Li<sub>5</sub>Ba<sub>6</sub>Cu<sub>5</sub>MgGe<sub>4</sub>Si<sub>2</sub>S<sub>24</sub> (space group P1, no. 1), P dopant on a S site by r2SCAN, against HSE06's band edges -> defect's donor level, below the conduction-band bottom 2.44 eV, defect's deepest level, from the nearer band edge 1.29 eV, defect's acceptor level, above the valence-band top 1.29 eV, defect's classical barrier to capture 0.98 eV
SnONH (space group R3m), (0001) surface by r2SCAN+rVV10 (remark: may be polar) -> surface energy 0.8 J/m²
C49 TiSi2 (space group Cmcm), (151) surface by DFT-PBEsol -> surface energy 1.9 J/m²
Sr<sub>5</sub>O<sub>2</sub>(AsO<sub>3</sub>)(AsO<sub>4</sub>) (space group P2<sub>1</sub>, no. 4) by HSEsol -> magnetic moment 0.0 μB per atom
Ti<sub>2</sub>NbO<sub>6</sub> (space group P4<sub>2</sub>/mnm, no. 136) by r2SCAN+U -> magnetic moment 0.1 μB per atom
BaSrMg2Ta2N6 (space group P2/c) by DFT-r2SCAN -> volume 14 Å³ per atom
Ba<sub>2</sub>BiNbO<sub>6</sub> (space group R-3, no. 148) by DFT-HSE06 -> volume 16 Å³ per atom
La<sub>5</sub>Ge<sub>3</sub> (space group P6<sub>3</sub>/mcm, no. 193), compare: mixture by DFT (LDA) -> volume in LDA 28.22 Å³ per atom, formation energy in LDA -0.675 eV per atom, largest moment on an atom in LDA 0.00 μB
AlPS<sub>4</sub> (space group P-42c, no. 112) by DFT-HSE06 -> volume 29 Å³ per atom; vs observed: AlPS4 (P222): volume 23.99 Å³/atom (diffraction)
Cu<sub>15</sub>O<sub>8</sub> (space group R-3m, no. 166) by DFT-r2SCAN -> formation energy -0.5 eV per atom
CsSc12As6Te9 (space group P-62m) by r2SCAN+rVV10 -> bulk modulus 33 GPa
pyrochlore La<sub>2</sub>Sn<sub>2</sub>O<sub>7</sub> by r2SCAN+rVV10 -> density 6.80 g/cm³, energy above competing phases -120 meV/atom, cohesive energy 6.10 eV/atom